DFT results

Fe2CoB2 [P4/mbm]
functional: DFT (r2SCAN)
V/N: 8.7 Å^3/atom

Bi2CuO4 [P4/ncc]
functional: DFT (r2SCAN)
V/N: 15.1 Å^3/atom
observed: volume 14.96 Å³/atom (2 K, diffraction)

K2HgSiTe4 [I-42m]
functional: r2SCAN+rVV10
V/N: 32.5 Å^3/atom

Rh2CuZn3 [Cmmm]
functional: DFT (r2SCAN)
V/N: 13.1 Å^3/atom

Li2Ti6O13 [C2/m]
functional: DFT (r2SCAN)
V/N: 12.4 Å^3/atom
observed: volume 12.32 Å³/atom (diffraction)

CuTa2S4 [P3m1]
functional: r2SCAN+rVV10
V/N: 17.6 Å^3/atom

TbFe4Al8 [I4/mmm]
functional: DFT (r2SCAN)
V/N: 14.6 Å^3/atom

Y2Co3P4 [Cmce]
functional: DFT (r2SCAN)
V/N: 14.6 Å^3/atom

ScAlCO [R-3m]
functional: r2SCAN+rVV10
V/N: 11.6 Å^3/atom
observed: volume 11.55 Å³/atom (293 K, diffraction)

Ga2GeTe [I-42d]
functional: r2SCAN+rVV10
V/N: 26.1 Å^3/atom

Ti8Nb2Os [C2/m]
functional: DFT (r2SCAN)
V/N: 16.9 Å^3/atom

SrMg5P4 [P-3m1]
functional: r2SCAN+rVV10
V/N: 21.1 Å^3/atom

Hf3Cu4 [I4/mmm]
functional: DFT (r2SCAN)
V/N: 15.9 Å^3/atom

SbAs3Te6 [P2_1/m]
functional: r2SCAN+rVV10
V/N: 31.3 Å^3/atom

Ti2Ag [I4/mmm]
functional: DFT (r2SCAN)
V/N: 17.1 Å^3/atom

Y(NO3)3 [R3]
functional: DFT (r2SCAN)
V/N: 18.5 Å^3/atom

Rb3TaTe3Se [R3m]
functional: r2SCAN+rVV10
V/N: 40.5 Å^3/atom

BP4S3Br3 [P2_1/m]
functional: r2SCAN+D4
V/N: 25.6 Å^3/atom

BiInSe3 [P2_1/m]
functional: r2SCAN+rVV10
V/N: 27.9 Å^3/atom

Hf2CS MAX phase [P63/mmc]
functional: DFT (r2SCAN)
V/N: 14.8 Å^3/atom

SmPt2Si2 [P4/nmm]
functional: DFT (r2SCAN)
V/N: 17.5 Å^3/atom

Ti5Sn3 [P6_3/mcm]
functional: DFT (r2SCAN)
V/N: 19.0 Å^3/atom
observed: volume 19.13 Å³/atom (diffraction)

Hf4TiC5 [R-3m]
functional: DFT (r2SCAN)
V/N: 12.0 Å^3/atom

KCu4P2 [R-3m], nonmagnetic calculation
functional: DFT (r2SCAN)
V/N: 16.5 Å^3/atom

CaO2 [I4/mmm]
functional: DFT (r2SCAN)
V/N: 12.0 Å^3/atom

Cu3Ga3SiSe8 [P-4]
functional: DFT (r2SCAN)
V/N: 22.4 Å^3/atom

Rb2CeO3 [Cmc2_1]
functional: hybrid DFT (HSE06)
V/N: 21.8 Å^3/atom

NaLiFe2Sn4O12 [C2]
functional: r2SCAN+U
V/N: 13.3 Å^3/atom

Mn4Al11 [P-1], nonmagnetic calculation
functional: DFT (r2SCAN)
V/N: 13.7 Å^3/atom
observed: Mn4Al11 (P-1): volume 14.45 Å³/atom (diffraction)

RhPt5 [P4/mmm]
functional: DFT (r2SCAN)
V/N: 15.1 Å^3/atom

SrCa(O2)2 [C2]
functional: DFT (r2SCAN)
V/N: 13.8 Å^3/atom

Sr2MoO5 [P1]
functional: hybrid DFT (HSE06)
V/N: 16.6 Å^3/atom